Computed values

Formula; Space group; System; experiment; Method; Remark; Volume [Å³ per atom]
orthorhombic Ba2LaNbO6; No. 38; -; Ba2LaNbO6 (C2/m): volume = 16.10 Å³/atom (diffraction); MACE-MPA-0 (machine-learned potential); -; 18.4
trigonal AlBN2; No. 164; under 6 GPa; -; PET-OMAD-S+D3(BJ) (machine-learned potential); -; 10.5
monoclinic PtS4Sn; No. 10; +2% biaxial strain parallel to (100); -; MACE-MPA-0+D3(BJ) (machine-learned potential); -; 20.6
tetragonal Co2CuNi; No. 139; -; -; PET-OMat-S (machine-learned potential); -; 11.1
HfSn3S8; R-3m; -; -; DFT (r2SCAN); -; 23.6
cubic AgAl; No. 227; -; AgAl (R-3m): volume = 17.18 Å³/atom (diffraction); DFT (PBEsol); -; 16.7
monoclinic O8Ti3Zr; No. 3; +0.8% strain applied along the [001] axis; -; DFT (PBEsol); -; 10.7
Pt; -; -; volume = 15.09 Å³/atom (diffraction); DFT (r2SCAN); -; 15.3
monoclinic IrSi4Ti3; No. 6; -; -; DFT (PBEsol); -; 14.1
trigonal CGe5Pb2Si4; No. 156; under 3 GPa; -; rVV10; -; 21.5
orthorhombic FeLi3N2; No. 72; -; -; DFT (PBE); -; 8.9
tetragonal Co8Mo3Ti; No. 115; -; -; DFT (PBEsol); -; 11.6
monoclinic GeNi3Si3Ti; No. 6; +1.5% biaxial strain parallel to (001); -; PET-OMat-S (machine-learned potential); doubtful: it relaxed to a cell whose proportions differ from the given one's by over 8%; 13.7
tetragonal Cl5Cs3Zn; No. 140; +3% strain applied along the [110] axis; unstrained Cl5Cs3Zn (I4/mcm): volume = 34.39 Å³/atom (292 K, diffraction); MACE-MPA-0+D3(BJ) (machine-learned potential); -; 35.1
tetragonal CuI; -; +2% strain applied along the [110] axis; unstrained CuI (F-43m): volume = 27.74 Å³/atom (diffraction); PET-OMAD-S+D3(BJ) (machine-learned potential); -; 23.3
tetragonal Al2Cu; No. 139; -; Al2Cu (I4/mcm): volume = 14.96 Å³/atom (diffraction); DFT (PBE); -; 14.8
Sn3Al; P-6m2; -; -; DFT (PBE); -; 25.4
trigonal C2Ge2Si3Ta; No. 156; under 6 GPa; -; rev-vdW-DF2; -; 14.3
Ruddlesden-Popper Ba2O4Sn; No. 139; -1.5% biaxial strain parallel to (110); unstrained Ba2O4Sn (I4/mmm): volume = 16.17 Å³/atom (diffraction); DFT (PBEsol); -; 15.9
monoclinic As5GaIn5N; No. 8; +0.75% strain applied along the [001] axis; -; DFT (LDA); -; 24.4
tetragonal AsAu8Sb3; No. 99; -; -; DFT (PBEsol); -; 19.7
Lu; P63/mmc; -; volume = 29.50 Å³/atom (diffraction); DFT (PBE); -; 29.1
monoclinic Al2InN3; No. 8; +3% biaxial strain parallel to (010); -; DFT (PBEsol); -; 12.5
In3GaN4; P3m1; -1.6% uniaxial strain along [0001]; -; PET-OMat-S (machine-learned potential); -; 14.9
hexagonal N2W; No. 187; -1% strain applied along the [1-100] axis; unstrained N2W (R-3m): volume = 13.18 Å³/atom (diffraction); DFT (r2SCAN); -; 9.5
A15 Cr3Ir; -; +0.8% strain applied along the [110] axis; unstrained Cr3Ir (Pm-3n): volume = 12.71 Å³/atom (diffraction); PET-OMAD-S (machine-learned potential); -; 12.1
AgCuMn2As2; Pm; -; -; DFT (PBE); -; 16.1
Al3NPAs; P3m1; -1.6% biaxial strain in the (0001) plane; -; CHGNet 0.3.0+D3(BJ) (machine-learned potential); doubtful: it relaxed to a cell whose proportions differ from the given one's by over 8%; 16.6
tetragonal Ag2BaGeS4; No. 121; +1% biaxial strain parallel to (001); unstrained Ag2BaGeS4 (I-42m): volume = 23.36 Å³/atom (diffraction); DFT (PBEsol); -; 23.0
orthorhombic MgO2Zn; No. 31; -; -; DFT (PBE); -; 12.4
monoclinic MoReS4; No. 8; -; -; rev-vdW-DF2; -; 17.6
hexagonal HoMn6Sn6; No. 191; -; -; DFT (PBE); -; 17.7